Simulation summary

| formula | symmetry | case | measured | theory | remark | result |
|---|---|---|---|---|---|---|
| orthorhombic nickel monosilicide | Pnma | +2% uniaxial strain along [100], other dimensions held | - | SevenNet-l3i5 (machine-learned potential) | - | lowest optical phonon at the zone centre (negative if imaginary) 126.7 cm⁻¹ |
| manganese(II) niobate (MnNb2O6) | C2/m | - | - | r2SCAN | doubtful | lattice constant c 6.754 Å; β of the conventional cell 115.2 ° |
| IrRhPt10 | I4/mmm | +1.5% biaxial strain in the (001) plane | - | HSE06 | - | volume 15.0 Å³ per atom |
| cobalt palladium boride (CoPdB2) | Amm2 | - | - | RPA@PBEsol | doubtful: it includes the strain energy of another functional's geometry | formation energy -0.05 eV per atom |
| zirconium platinum gallium antimonide (Zr2Pt2GaSb) | I-42d | - | - | LDA | - | computed smallest direct gap 1.056 eV |
| ordered SrNi2Si0.5Ge1.5 | Amm2 | - | - | r2SCAN | - | density of states within about 0.4 eV of the Fermi level 0.588 states/eV per atom; highest zone-centre vibration of the computed cell 351.6 cm⁻¹; energy of mixing from SrNi2Si2 and SrNi2Ge2 in the I4/mmm structure -2.005 meV/atom |
| Mg4SnSe2Te3 | R3m | -2% biaxial strain in the (0001) plane | - | HISS+SOC | - | computed smallest direct gap 1.886 eV; energy relative to the unstrained cell 6.736 meV/atom; mean in-plane stress, positive in tension -2.216 GPa |
| gallium monotelluride (GaTe) | R-3m | - | GaTe (C2/m): volume 29.94 Å³/atom (diffraction) | rev-vdW-DF2 | - | volume 30.7 Å³ per atom |
| Fe2CoNiPd4P4 | I-42m | +4.5% shear strain between [100] and [001] | - | MACE-MPA-0 (machine-learned potential) | - | energy relative to the unstrained cell 4.198 meV/atom; shear stress 2.315 GPa |
| indium tungsten oxide (In6WO12) | R-3 | -1.2% uniaxial strain along [0001] | - | PBEsol | - | lowest optical phonon at the zone centre (negative if imaginary) 87.01 cm⁻¹; mean electronic relative permittivity 5.445; long-wavelength refractive index (mean over directions) 2.333; birefringence (extraordinary less ordinary index) -0.074 |
| ordered Hg0.4Zn0.6S0.4Te0.6 | R3m | -0.5% biaxial strain in the (10-10) plane | - | PET-OMat-S (machine-learned potential) | without LO-TO splitting | highest zone-center phonon 302 cm⁻¹ |
| RbMgBi | P4/nmm | -0.75% biaxial strain in the (110) plane | - | TPSS | - | energy relative to the unstrained cell 0.514 meV/atom; mean in-plane stress, positive in tension -0.296 GPa |